Calculated properties

[HSE06@PBE] W2S3Se (P3m1): calculated band gap = 1.38 eV
[GGA-PBE] Bi4AsO4Br (C2/m) (remark: doubtful: the gap is so narrow that the bands may be crossed or inverted): calculated band gap = 0.03 eV
[HSE] Al4PAs2Sb (Pm), +1.6% uniaxial strain parallel to [001]: calculated band gap = 1.34 eV
[r²SCAN] Ni3Cd4 (C2/m): calculated band gap = 0.00 eV
[DFT-LDA] In5P2As3 (Imm2), +2% biaxial strain in (010), no Poisson relaxation: calculated band gap = 0.00 eV; vs measured: In5P2As3 (alloy, F-43m): band gap = 0.79 eV (film, 77 K, photoluminescence)
[HSE] InScO3 (R-3c): calculated band gap = 3.53 eV
[r²SCAN] Ge3Si3N8 (Pm), (001)-plane biaxial strain: -1.5%: calculated band gap = 4.01 eV
[r²SCAN] TaFe2 (Fd-3m), using the ZrFe2 cell parameters: calculated band gap = 0.00 eV; vs measured: unstrained TaFe2 (P63/mmc): band gap = 0 eV (metallic, no gap)
[HSE03] PbMnCl2I2, freestanding sheet, +1.2% equibiaxial in-plane strain: calculated band gap = 3.47 eV
[HSE] Sr2ZrTiO6 (P4/mmm): calculated band gap = 3.32 eV
[GW (G0W0 from PBE)] GaAlAs2 (P3m1): calculated band gap = 1.31 eV
[HSE] BaCa2PbO (P4/mmm): calculated band gap = 0.00 eV
[GGA-PBE] wurtzite MgO: calculated band gap = 3.52 eV; vs measured: MgO (rock-salt, Fm-3m): band gap = 7.8 eV (approximate)
[r²SCAN] PtTe (R-3m), +1.5% biaxial strain in (0001), no Poisson relaxation: calculated band gap = 0.00 eV; vs measured: unstrained PtTe (R-3m): band gap = 0 eV (a metal, no gap)
[DFT-LDA] SrZrO2 (R3m): calculated band gap = 0.26 eV
[SCAN] CaF2 (Pnma): calculated band gap = 8.58 eV; vs measured: CaF2 (Fm-3m): band gap = 12.0 eV (approximate value)